Computed values

| Compound | Symmetry | experiment | Functional | Remark | Result |
|---|---|---|---|---|---|
| tetragonal scheelite BiVO4 | I41/a | - | BLYP | - | optical dielectric constant 6.77 |
| lutetium cobalt boride LuCo₃B₂ | P6/mmm | volume 10.77 Å³/atom (diffraction) | PBE0 | - | mean atomic volume 11 Å³/atom |
| thallium telluride Tl₂Te₃ | Cc | Tl2Te3 (C2/c): formation enthalpy -90.2 kJ/mol (at 298 K, by electromotive force measurements) | r2SCAN, corrected for spin-orbit coupling | - | formation energy per atom -0.2 eV per atom |
| sphene (CaTiSiO₅) | C2/c | - | RPBE | - | aggregate shear modulus 69.2 GPa; aggregate Young's modulus 172 GPa; isotropic Poisson ratio ν 0.244; C11 152 GPa; C12 69.1 GPa; C13 54.9 GPa |
| W10O29 | P2/m | - | optB86b-vdW | - | local spin moment on W 0.00 Bohr magnetons |
| lead tantalum selenide PbTaSe₂ | P6̄m2 | Debye temperature 144 K (single crystal, calorimetric, low-temperature heat capacity) | AM05 | - | compressional wave velocity vp 3.19 km s⁻¹; transverse sound velocity vt 1.57 km s⁻¹; θD 164 K |
| chalcopyrite AgInTe₂ | - | band gap 0.96 eV | LDA | - | computed electronic band gap 0.0 eV |
| rock-salt NaCl | Fm-3m | refractive index 1.544 (halite, cubic, at 589 nm) | BLYP | of the electrons alone, at long wavelengths | n 1.56; optical anisotropy Δn 0.000 |